Q: What does PET-OMat-S (machine-learned potential) give for SnZn₈ [I4/mmm] (remark: without LO-TO splitting)?
A: The top zone-centre optical mode is 151 1/cm.

Task: estimate the r2SCAN result for silicon dioxide [P2₁/c].
Answer: volume per atom 11.6 A^3/atom
As measured, SiO2 (P3221) has a volume of 12.58 Å³/atom (298 K, diffraction).